DFT results

magnesium hafnium fluoride (MgHfF<sub>6</sub>) in Fm-3m, no. 225; HSE; computed smallest direct gap 9.734 eV
SnGe3Si6 in Imm2; GGA-PBEsol; lowest optical phonon at the zone centre (negative if imaginary) 51.79 cm⁻¹
barium strontium carbide (Ba<sub>3</sub>SrC<sub>8</sub>) in C2, no. 5; r²SCAN; mean electronic relative permittivity 3.385; long-wavelength refractive index (mean over directions) 1.840
BeHg2ZnTe4 in R3m; r²SCAN; computed smallest direct gap 0.394 eV
Ga<sub>6</sub>P<sub>3</sub>SbAs<sub>2</sub> in Cm, no. 8; r2SCAN+rVV10; volume 22 Å³ per atom
platinum zinc germanide (Pt<sub>4</sub>ZnGe<sub>2</sub>) in P4/mmm, no. 123; optB88-vdW (remark: doubtful: it includes the strain energy of another functional's geometry); formation energy -0.2 eV per atom
lead titanium oxide (Pb<sub>2</sub>Ti<sub>3</sub>O<sub>8</sub>) in C2/m, no. 12; HSE; lattice constant a 12.79 Å; lattice constant b 5.976 Å; lattice constant c 5.130 Å; density 6.176 g/cm³; mean distance to the nearest neighbour 1.987 Å; β of the conventional cell 109.8 °
HfMoS3Te in P3m1, +1.6% biaxial strain in the (0001) plane; rVV10 (remark: without LO-TO splitting); highest zone-center phonon frequency 363 cm⁻¹
scandium gallium tungsten oxide (ScGaWO<sub>6</sub>) in P-31c, no. 163, fixed ScInWO<sub>6</sub> cell; DD-RSH-CAM; computed band gap 4.5 eV
Sb<sub>4</sub>TeSe<sub>5</sub> in Cm, no. 8; rVV10; shear modulus (Hill average) 21.88 GPa; Young's modulus (Hill average) 54.91 GPa; Poisson's ratio (Hill average) 0.255; longitudinal speed of sound in a polycrystal 3.406 km/s; transverse speed of sound in a polycrystal 1.954 km/s; elastic Debye temperature 209.7 K
RhAu intermetallic in Fddd, no. 70; WC; net magnetic moment 0.4 μB per atom
Zr<sub>2</sub>TiCu intermetallic in P4/mmm, no. 123; LDA; lowest optical phonon at the zone centre (negative if imaginary) 116.8 cm⁻¹
ZrHfN<sub>2</sub>O in I4mm, no. 107; mBJ (remark: doubtful); mean electron effective mass 0.43 electron masses
molybdenum mercury indium fluoride (MoHgInF<sub>6</sub>) in P312, no. 149; r2SCAN+rVV10 (remark: doubtful: it relaxed to a cell whose proportions differ from the given one's by over 8%); formation energy -2.1 eV per atom
cesium lithium indium chloride (Cs<sub>2</sub>LiInCl<sub>6</sub>) in Fm-3m, no. 225; GGA-PBEsol (remark: without LO-TO splitting); highest zone-center phonon frequency 278 cm⁻¹ [experiment: Cs2LiInCl6 (R-3m): highest zone-centre phonon = 321 cm⁻¹ (powder, Raman)]
zinc molybdenum oxide (ZnMoO<sub>4</sub>) in P2/c, no. 13; LC-ωPBE; computed band gap 9.2 eV [experiment: band gap = 3.22 eV (wolframite)]